Calculated properties

| Crystal | Symmetry | Case | Method | Result | measured |
|---|---|---|---|---|---|
| MgZnO2 | #115 | -1% axial strain in the [001] direction | B3LYP | calculated smallest direct gap 4.112 eV | MgZnO2 (alloy, P63mc): band gap 4.5 eV (film) |
| Rb2TaNbO6 | #38 | - | hybrid DFT (HSE06) | calculated smallest direct gap 3.736 eV | - |
| ZnGa2Te4 | #111 | - | hybrid DFT (HSE06) | calculated smallest direct gap 1.440 eV | ZnGa2Te4 (defect chalcopyrite, I-4): band gap 1.35 eV (298 K, structure assignment uncertain) |
| AgHg2InSe4 | #121 | -1% isotropic strain within the (001) plane | HISS | calculated smallest direct gap 0.805 eV; energy relative to the unstrained cell 0.833 meV/atom; mean in-plane stress, positive in tension -0.519 GPa | - |